PBEsol gives LaScNb$_{2}$O$_{8}$ [Cm, no. 8] a volume per atom of 13.2 A^3/atom.
PBEsol gives the (010) ZrTiO$_{4}$ surface [Pc, no. 7] (9.9 Å thick) a calculated band gap E$_{g}$ of 3.61 eV. When bulk ZrTiO4 (alloy, Pbcn) is measured, the band gap is 3.65 eV (diffuse reflectance at room temperature).
PBE gives ScInN$_{2}$ [P4/mmm, no. 123] an arithmetic mean of the Voigt and Reuss shear moduli of 111.8 GPa, an E$_{VRH}$ of 276.9 GPa, a ΔE$_{mix}$ vs. Fm$\bar{3}$m InN and Fm$\bar{3}$m ScN of 80.35 meV atom⁻¹, a Poisson's ratio (Voigt–Reuss–Hill average) of 0.238, a polycrystalline longitudinal sound velocity of 7.222 km/s and an isotropic aggregate V$_{S}$ of 4.235 km/s.
PBE+D3(BJ) gives the (11-20) surface of BiP [R3m] (12.2 Å film) an ionization potential (IP) of 4.28 eV.
PBEsol gives Sc$_{5}$InN$_{6}$ [C2/m, no. 12] a length of lattice vector a of 10.54 Å, a cell length b of 3.192 Å, a unit-cell parameter c of 9.017 Å, a density ρ of 5.130 g cm⁻³, an average nearest-neighbor distance ⟨d$_{NN}$⟩ of 2.218 Å and a β (conventional cell) of 115.3 degrees.
PBEsol predicts that a vanadium-for-W substitution (site 1 of 2) in WMo$_{3}$N$_{4}$ [Cm, no. 8] (1 of 4 replaced) has an electronic density of states near the Fermi level (within about 0.4 eV) of 0.428 states/eV per atom.
LDA predicts that CdAlGaTe$_{4}$ [I$\bar{4}$, no. 82] has a B$_{0}$ of 35 GPa.
r2SCAN predicts that Hf$_{4}$AlNbC$_{6}$ [C2, no. 5] has a calculated band gap E$_{g}$ of 0.00 eV.
PBEsol predicts that Hf$_{4}$Zr$_{3}$IrSi$_{8}$ [Pm, no. 6] has a volume per atom of 16.5 A^3/atom.
PBE predicts that the (11-20) surface of KCaCO3F [P-6m2] (10.3 Å film) has a calculated E$_{g}$ (direct) of 3.985 eV.
SevenNet-0 (machine-learned potential) gives a neutral Ga vacancy in Ga [Cmce] (32-atom cell, from the pure elements) (remark: doubtful: it relaxed to a cell whose proportions differ from the given one's by over 8%) a formation energy E$_{f}$ of 0.35 eV.
LDA gives the (110) chalcopyrite CdGeAs$_{2}$ surface (6.3 Å thick) a CBM depth below vacuum of 4.98 eV.
PBE gives P$_{O}$ in Na$_{3}$OCl [Pm$\bar{3}$m, no. 221] (x_P = 12.5%) a total spin moment per cell of 1 Bohr magnetons and a maximum atom-resolved spin moment of 0.630 Bohr magnetons.
LAK gives Sn$_{Bi}$ in a sheet of BiSbS$_{3}$ (1 of 4 replaced) a CBM depth below vacuum of 5.49 eV.
HSE06@PBE predicts that Hf$_{3}$S$_{5}$Se [R3, no. 146] has a calculated band gap E$_{g}$ of 1.86 eV. Experiment gives Hf3S5Se (alloy, P-3m1) a band gap of 1.73 eV (300 K, optical absorption edge).
r2SCAN predicts that the (100) surface of AgInSe2 [P4/nmm] (7.9 Å film) has a CBM depth below vacuum of 4.66 eV.
vdW-DF2 gives the (11$\bar{2}$0) K$_{2}$HCl surface [R$\bar{3}$m, no. 166] (6.4 Å thick) an ionization potential (IP) of 3.96 eV.
r2SCAN predicts that the (11$\bar{2}$0) PbSnSe$_{2}$ surface [R$\bar{3}$m, no. 166] (8.7 Å thick) has an ionization potential (IP) of 4.73 eV.
r2SCAN predicts that Sr$_{2}$SnBiP$_{2}$ [P4mm, no. 99] has a B$_{0}$ of 45 GPa.
SevenNet-l3i5+D3(BJ) (machine-learned potential) predicts that a free-standing 2D crystal of Al$_{2}$TeSe [R3m, no. 160] (thickness of 2 layers) has a cleavage energy of 0.24 J/m2.
PBEsol predicts that Zn substituting for Al (site 2 of 3) in Ga2Al3P4As [Cm] (1 in 9) has a substitutional energy of 1.34 eV.
MACE-MPA-0 (machine-learned potential) gives MnSi$_{2}$ [I4/mcm, no. 140] an enthalpy of formation of -0.24 eV atom⁻¹.
PBE gives HfMoN$_{2}$ [P$\bar{6}$m2, no. 187] a lowest zone-center optical phonon frequency (negative if imaginary) of 147.6 cm-1.
PBE+D3(BJ) predicts that the (11-20) surface of AlB2P2As [P3m1] (5.2 Å film) (remark: doubtful: it includes the strain energy of another functional's geometry) has a surface formation energy of 1.36 J/m2.